First-principles data

crystal	symmetry	theory	computed E_gap [eV]	measured
RhAuS2	R-3m	r2SCAN+rVV10	0.89	-
InAgSeS	I2_12_12_1	HSE	1.23	-
CrBe4N4	P6_3mc	HSE	1.55	-
PtGe2	Fm-3m	r²SCAN	0.00	PtGe2 (Pnnm): band gap 0 eV (metallic, no gap)
Hg2AgBa2CsTe2Se2F2	Cm	HSE	2.00	-
ZrNiTe	P4/nmm	r²SCAN	0.00	-
SnAlGaMgN4	P-42_1c	HSE	1.90	-
PtPdS2	P4_2/m	HSE	0.89	-
Bi4Ti3O12	I4/mmm	HSE	2.84	Bi4Ti3O12 (phase not stated): band gap 3.2 eV
Li2BiSbO6	Pnn2	HSE	2.91	-
SnGa2Sr3Ge3O14	P321	r²SCAN	3.17	-
Th2Al16Cu12TlNaO48	Cmmm	HSE	2.58	-
SrCdB8O14	Pmn21	HSE	5.60	-
W3TaCsO12	P2_13	GGA-PBEsol	3.07	-
CuTi19N20	Imma	r²SCAN	0.00	-
In2S3	I4_1/amd	HSE	1.90	band gap 2.0 eV (beta, tetragonal, single crystal, optical absorption)